Simulation summary

- La3In4Ge2 in C2/m, no. 12: MACE-MPA-0 (machine-learned potential) lowest zone-center optical phonon frequency (negative if imaginary) 35.35 1/cm
- rock-salt YN in Fm-3m, -0.5% biaxial strain in the (111) plane: MACE-MPA-0+D3(BJ) (machine-learned potential) mean atomic volume 14.4 Å3/atom; vs lab value: unstrained YN (Fm-3m): volume = 14.65 Å³/atom (diffraction)